DFT results

HSE06 gives Sr4GeSb4 [P-43n] a theoretical least direct gap of 0.74 eV.

PBE predicts that CuS2 [Pnnm] has a volume of 16.7 Å³ per atom. Experiment gives CuS2 (P21) a volume of 15.46 Å³/atom (293 K, diffraction).